Computed values

According to HSE06, Ba$_{3}$SrTa$_{2}$O$_{9}$ (space group #176) (+1.6% biaxial strain in the (0001) plane) has an average volume per atom of 16.8 Å^3/atom. In experiments on unstrained Ba3SrTa2O9 (P63/m), the volume is 16.35 Å³/atom (diffraction).
According to PET-OMat-S (machine-learned potential), chalcopyrite magnesium silicon diphosphide (-4.5% uniaxial strain along [110]) has an average volume per atom of 20.9 Å^3/atom. Experimentally, unstrained MgSiP2 (I-42d) has a volume of 20.65 Å³/atom (diffraction).
At the GFN1-xTB (tight binding) level, InAl$_{3}$As$_{4}$ (space group #38) shows an average volume per atom of 22.1 Å^3/atom.
According to PBEsol, CaSF$_{6}$ (space group #12) has an average volume per atom of 15.6 Å^3/atom.
According to PBEsol, Sb3AlN2As2 (space group P3m1) has an average volume per atom of 22.2 Å^3/atom.
According to HSE06, AuNi$_{2}$IO$_{6}$ (space group #146) (remark: doubtful) has an average volume per atom of 11.8 Å^3/atom.
According to r2SCAN+rVV10, CI3F (space group Pnma) (at 3 GPa) has an average volume per atom of 26.5 Å^3/atom.
According to HSE06+D3, CdSc$_{2}$S$_{4}$ (space group #166) has an average volume per atom of 21.3 Å^3/atom.